NbTaSi2 (space group Pmm2), -3% uniaxial strain along [001], other dimensions held | SCAN | DOS near EF (about ±0.2 eV) 0.352 states/eV per atom | average vF 7.528 10⁵ m/s
trigonal AlAs5Ga5P (space group P3m1), [1-100] axis strained uniaxially by +1% | DFT (PBE) | V/N 23.3 Å^3/atom
monoclinic C5Ge5SiSn (space group Pm), [010] axis strained uniaxially by +0.5% | DFT (PBEsol) | DOS near EF (about ±0.4 eV) 0.137 states/eV per atom | ΔE vs. the undeformed cell 0.238 meV/atom | σ_uniaxial (tensile > 0) 1.241 GPa
K2NiF4-type O4SnSr2 (space group I4/mmm) | WC | conduction-band effective mass 0.35 m0
monoclinic Ga3InO6 (space group Cm) | GFN1-xTB (tight binding) | V/N 12.5 Å^3/atom
M'-type O4TaY, initially P2/c | DFT (PBE) | calculated energy band gap 4.06 eV [measured: optical gap 5.1 eV (at an unstated temperature, from absorption and luminescence, on a powder)]
GeSi2 (space group P-3m1), +1% biaxial strain in the (0001) plane | DFT (PBEsol) (remark: without LO-TO splitting) | top zone-centre optical mode 485 cm⁻¹
trigonal Ga3InN4 (space group P3m1), +1% equibiaxial strain in (0001), other strain components zero | GW (G₀W₀@PBE) | calculated direct band gap 1.164 eV [measured: Ga3InN4 (alloy, P63mc): band gap 2.55 eV (film, 105 nm, 295 K, optical transmission)]
Hf2ZrO6 (space group P-3m1) | SCAN | conduction-band effective mass 1.06 m0
SnSi4C5 (space group P3m1), +1.5% biaxial strain in the (11-20) plane | DFT (PBE) (remark: without LO-TO splitting) | top zone-centre optical mode 871 cm⁻¹
orthorhombic CHfMo (space group Pnma) | MACE-MPA-0 (machine-learned potential) | lowest optical phonon frequency at Γ (imaginary shown as negative) 53.43 cm⁻¹
Zr3HfO8 (space group P-4m2), +2% biaxial strain in the (001) plane, other dimensions held | DFT (PBEsol) | conduction-band effective mass 0.79 m0